First-principles data

Q: What does DFT-LDA give for a Cd_{In} center in ordered In0.5Ga0.5S0.5Se0.5 (P-6m2, #187) (site fraction 1/8)?
A: The calculated widest gap near the Fermi level is 0.223 eV and the calculated gap between filled and empty levels is 0.000 eV.

Q: What does DFT (PBEsol) give for ordered Sn0.5Ge1.5SiN4 (Pm, #6)?
A: The calculated widest gap near the Fermi level is 2.145 eV and the calculated gap between filled and empty levels is 2.145 eV.

Task: estimate the HSEsol result for a neutral O interstitial in KBa4Sb3O (I4/mcm) (36-atom cell).
Answer: calculated widest gap near the Fermi level 1.706 eV and calculated gap between filled and empty levels 1.706 eV

Q: What does HSEsol give for HfZrS4 (P-3m1)?
A: The calculated widest gap near the Fermi level is 1.389 eV and the calculated gap between filled and empty levels is 1.389 eV.

Q: What does PBE0@PBE give for a neutral Ga vacancy (site 2 of 2) in defect chalcopyrite ZnGa2Te4 (I-4) (35-atom cell)?
A: The calculated widest gap near the Fermi level is 1.530 eV, the calculated gap between filled and empty levels is 1.530 eV, the net spin moment of the cell is 1 μB and the largest spin moment on one atom is 0.192 μB.
When undoped ZnGa2Te4 (defect chalcopyrite, I-4) is measured, the band gap is 1.35 eV (298 K, structure assignment uncertain).

Task: estimate the DFT-LDA result for a Va_{Zn}[0] center (next to 3 S and 1 Se) in ordered ZnS0.5Se0.5 (R3m, #160) (28-atom supercell).
Answer: calculated widest gap near the Fermi level 1.563 eV and calculated gap between filled and empty levels 0.000 eV

Q: What does HSE06@PBE give for a Sn_{i}[0] center in ordered Sn0.2Si0.8C (R3m, #160) (30-atom supercell)?
A: The calculated widest gap near the Fermi level is 1.462 eV and the calculated gap between filled and empty levels is 1.462 eV.

Task: estimate the WC result for a Va_{Na}[0] center (site 3 of 3) in Na5AgF6 (P2/m, #10) (24-atom supercell).
Answer: calculated widest gap near the Fermi level 2.934 eV and calculated gap between filled and empty levels 0.000 eV

Q: What does HSE06@PBE give for a N_{O} center (next to 2 Al and 1 Si) in Ga2Al2SiO8 (Cm, #8) (6.25% N substitution)?
A: The calculated widest gap near the Fermi level is 3.094 eV, the calculated gap between filled and empty levels is 3.094 eV, the net spin moment of the cell is 1 μB and the largest spin moment on one atom is 0.280 μB.

Task: estimate the GFN1-xTB (tight binding) result for an O_{N} center in willemite-II silicon nitride (site fraction 1/16).
Answer: calculated widest gap near the Fermi level 3.897 eV and calculated gap between filled and empty levels 0.000 eV
As measured, undoped Si3N4 (amorphous) has a band gap of 5.0 eV (298 K).

Q: What does r²SCAN+rVV10 give for SnSi5C6 (P3m1, #156)?
A: The calculated widest gap near the Fermi level is 0.996 eV and the calculated gap between filled and empty levels is 0.996 eV.

Q: What does DFT (PBE) give for a P_{Te} center (3-fold site) in a sheet of Sb2SeTe2 (site fraction 1/14)?
A: The calculated widest gap near the Fermi level is 0.874 eV and the calculated gap between filled and empty levels is 0.000 eV.

Q: What does r2SCAN meta-GGA give for Ti substituting for Zr (site 2 of 2) in HfZr3O8 (Pmm2) (1 in 6)?
A: The calculated widest gap near the Fermi level is 3.844 eV and the calculated gap between filled and empty levels is 3.844 eV.

Q: What does PBE0 give for bismuth oxyselenide (I4/mmm, #139)?
A: The calculated widest gap near the Fermi level is 1.661 eV and the calculated gap between filled and empty levels is 1.661 eV.

Q: What does RPBE give for a Va_{Zn}[0] center (site 5 of 5) in MgZn5O6 (Cm, #8) (36-atom supercell)?
A: The calculated widest gap near the Fermi level is 1.699 eV and the calculated gap between filled and empty levels is 0.000 eV.

Task: estimate the DFT (PBEsol) result for a Si_{Ge}[0] center in ordered Ge1.5Si1.5N4 (P-6, #174) (28-atom supercell).
Answer: calculated widest gap near the Fermi level 3.250 eV and calculated gap between filled and empty levels 3.250 eV

Task: estimate the PBE0 result for a C_{N} center in BaSrNBr (R3m, #160) (site fraction 1/7) (remark: doubtful).
Answer: calculated widest gap near the Fermi level 2.255 eV

Task: estimate the HSE06@PBE result for a neutral O interstitial in rock-salt KCl (Fm-3m) (32-atom cell).
Answer: calculated widest gap near the Fermi level 5.274 eV and calculated gap between filled and empty levels 5.274 eV
Measurements on undoped KCl (NaCl type, Fm-3m) find a band gap of 8.5 eV.

Task: estimate the GFN1-xTB (tight binding) result for tungsten diselenide (P63/mmc, #194) (-1.2% biaxial strain in the (0001) plane).
Answer: calculated widest gap near the Fermi level 1.342 eV and calculated gap between filled and empty levels 1.342 eV
When unstrained WSe2 (layer-type, P63/mmc) is measured, the band gap is 1.2 eV.

Q: What does HSEsol give for Li6MgCl8 Suzuki phase?
A: The calculated widest gap near the Fermi level is 7.443 eV and the calculated gap between filled and empty levels is 7.443 eV.

Task: estimate the r2SCAN meta-GGA result for a H_{i}[0] center in hexagonal diamond silicon (36-atom supercell).
Answer: calculated widest gap near the Fermi level 0.200 eV and calculated gap between filled and empty levels 0.000 eV
Experiment gives undoped Si (4-layer polytype, P63/mmc) a band gap of 1.2 eV (optical transmission).

Q: What does DFT (PBE) give for HfSn3S8 (R-3m, #166)?
A: The calculated widest gap near the Fermi level is 0.726 eV and the calculated gap between filled and empty levels is 0.726 eV.

Task: estimate the PBE0 result for magnesia.
Answer: calculated widest gap near the Fermi level 6.937 eV and calculated gap between filled and empty levels 6.937 eV
When it is measured, the band gap is 7.67 eV (ground-state structure, not zinc-blende; at Γ).

Task: estimate the HSE06@PBE result for ordered Ca0.5Sr0.5F2 (R-3m, #166).
Answer: calculated widest gap near the Fermi level 9.128 eV and calculated gap between filled and empty levels 9.128 eV

Task: estimate the r2SCAN meta-GGA result for a neutral Se interstitial in Pb2SSe (R-3m) (28-atom cell).
Answer: calculated widest gap near the Fermi level 0.613 eV and calculated gap between filled and empty levels 0.613 eV
In the lab, undoped PbS0.5Se0.5 (alloy, Fm-3m) shows a band gap of 0.33 eV (300 K).

Q: What does SCAN give for a Sb_{Sn} center in TiSn3S8 (R-3m, #166) (site fraction 1/6)?
A: The calculated widest gap near the Fermi level is 0.215 eV and the calculated gap between filled and empty levels is 0.000 eV.

Task: estimate the HSE06 hybrid DFT result for a Va_{O}[0] center (next to 1 Nb) in lead scandium niobate (Amm2, #38) (30-atom supercell).
Answer: calculated widest gap near the Fermi level 1.946 eV and calculated gap between filled and empty levels 0.656 eV
Experiment gives undoped Pb2ScNbO6 (alloy, Pm-3m) a band gap of 3.2 eV (optical absorption edge).

Q: What does HSE06 hybrid DFT give for Hf3GeO8 (P-43m, #215)?
A: The calculated widest gap near the Fermi level is 5.996 eV and the calculated gap between filled and empty levels is 5.996 eV.

Task: estimate the PBEsol+D3(BJ) result for an As_{S} center (next to 6 Ca) in BaCa2S3 (P-3m1, #164) (site fraction 1/12).
Answer: calculated widest gap near the Fermi level 1.121 eV and calculated gap between filled and empty levels 0.000 eV

Task: estimate the PBE0@PBE result for a P_{S} center (site 2 of 2) in ordered CaHf0.5Zr0.5S3 (R3, #146) (site fraction 1/18) (remark: doubtful).
Answer: calculated widest gap near the Fermi level 1.787 eV

Task: estimate the HSE06 hybrid DFT result for a S_{W}[0] center in a sheet of tungsten disulphide (36-atom supercell) (remark: doubtful).
Answer: calculated widest gap near the Fermi level 0.869 eV

Task: estimate the DFT (PBEsol) result for a Ca_{Na} center in NaLi2H3 (P-3m1, #164) (site fraction 1/9).
Answer: calculated widest gap near the Fermi level 3.302 eV and calculated gap between filled and empty levels 0.000 eV